Computed values

crystal	space group	system	method	volume [Å³/atom]	experiment
NiO(OH)	Cm	-	r2SCAN+U+rVV10	8.1	-
Mg16Sn15SiP32	I-4	-	r2SCANh	24.6	-
Cu3PtO6	Cmmm	-	r²SCAN	10.3	-
RbGd2CuTe4	Cmcm	-	r2SCAN+rVV10	32.3	-
TmAu	Cmcm	-	r²SCAN	22.5	TmAu (Pm-3m): volume 21.80 Å³/atom (diffraction)
Tb2Ni2In	Cmmm	-	r²SCAN	20.3	-
ordered HgSe0.75S0.25	P-4m2	-	r²SCAN	28.6	-
BaIr2O6	R3	-	r²SCAN	15.5	-
HfTa3C4	Pm-3m	-	r²SCAN	11.4	-
YAuBi	F-43m	-	r²SCAN	27.4	-
Rb4PrBi(IO3)10	C2	-	r²SCAN	17.5	-
BiSb3S6	P21/m	-	HSE06+D3	23.4	-
V3GeN	Cmcm	-	r²SCAN	11.7	-
Hg7Cd24GeSe32	P-43m	non-spin-polarized	r2SCAN+rVV10	28.6	-
AgBi15Ge16Te48	C2	-	r2SCAN+rVV10	33.6	-
Li2V3Si3O10	C2/c	-	r2SCAN+U	10.8	-